DFT results

compound, space group, case, theory, result, experiment
In₄AlGaP₂As₄, Cm, -1.5% biaxial strain in the (001) plane, HSE06, "calculated smallest direct gap 1.031 eV; energy relative to the unstrained cell 5.376 meV/atom; mean in-plane stress, positive in tension -2.283 GPa", -
Ba₃SrSn₂S₈, C2, -, HISS, calculated smallest direct gap 4.176 eV, -
monoclinic HfO2, P21/c, at 2 GPa, HSE06, calculated smallest direct gap 5.781 eV, "HfO2 (monoclinic, P21/c) at ambient pressure: smallest direct gap = 5.61 eV (powder, 300 K, diffuse reflectance)"
MgTl₂S₄, R3̄m, -, r2SCAN, calculated smallest direct gap 0.729 eV, -
B6P2AsSb3, P3m1, -0.8% biaxial strain in the (10-10) plane, HISS, "calculated smallest direct gap 1.517 eV; energy relative to the unstrained cell 2.194 meV/atom; mean in-plane stress, positive in tension -3.010 GPa", -
Janus SnSSe, P3m1, +1% uniaxial strain along [11-20], rev-vdW-DF2, calculated smallest direct gap 1.044 eV, -
CsK2Rb2F5, C2/m, -2% uniaxial strain along [001], revPBE0, calculated smallest direct gap 8.813 eV, -
Ga₂Al₃P₃N₂, R3m, -, HSE06, calculated smallest direct gap 0.253 eV, -
Ba₃PtO₄, I4/mmm, -, rSCAN, calculated smallest direct gap 2.092 eV, -
Sr₂HfO₄, Pbam, -, r²SCAN0+SOC, calculated smallest direct gap 6.040 eV, -
CaMg₂Sb₂, P3̄m1, "+1.5% uniaxial strain along [11-20], other dimensions held", HSE06, calculated smallest direct gap 1.931 eV, -
Ca₆S₅Se, C2/m, -, r2SCAN, calculated smallest direct gap 3.340 eV, -
cubic perovskite barium zirconium oxide, -, -1% uniaxial strain along [001], PBEsol, calculated smallest direct gap 3.299 eV, "unstrained BaZrO3 (cubic perovskite, Pm-3m): smallest direct gap = 5.3 eV (Γ-Γ)"
BeCd3Te3S, Cm, on the lattice of BeZn3Te3S, B3LYP, calculated smallest direct gap 2.554 eV, -
zinc molybdenum oxide, I4₁/a, at 8 GPa, B1WC, calculated smallest direct gap 2.954 eV, "ZnMoO4 (wolframite, P2/c) at ambient pressure: band gap = 3.22 eV"
Na₂Ga₂O₂SSe, Pm, -2% biaxial strain in the (001) plane, optB88-vdW, calculated smallest direct gap 2.349 eV, -
ordered GaSe₀.₇₅S₀.₂₅, P6₃mc, "+2.4% biaxial strain in the (0001) plane, other dimensions held", DD-r²SCANH, calculated smallest direct gap 1.852 eV, -
ScInAl₂N₄, P4̄m2, -, DD-r²SCANH, calculated smallest direct gap 3.638 eV, -
N, C2/c, at 2 GPa, HISS, calculated smallest direct gap 10.46 eV, "N2 (Pa-3): optical gap = 8.5 eV (film, 6 K, VUV absorption)"
BiSb₃S₄Te₂, Cm, +1% uniaxial strain along [010], HSE06+D3(BJ), calculated smallest direct gap 0.940 eV, -
In2SSe2, Cm, -, HSEsol, calculated smallest direct gap 1.124 eV, -
ZnIn6SiN8, P-42m, -, HISS+SOC, calculated smallest direct gap 1.607 eV, -
NaPbIrH₆, P3m1, -, DD-RSH-CAM, calculated smallest direct gap 3.881 eV, -
AlBAs₂, P4̄m2, +0.8% uniaxial strain along [001], HSE06, calculated smallest direct gap 1.478 eV, -